Computed values

Within HSEsol, hcp Cd (P63/mmc) is found to have a volume of 21.0 Å³ per atom. Experiment gives it a volume of 21.59 Å³/atom (diffraction).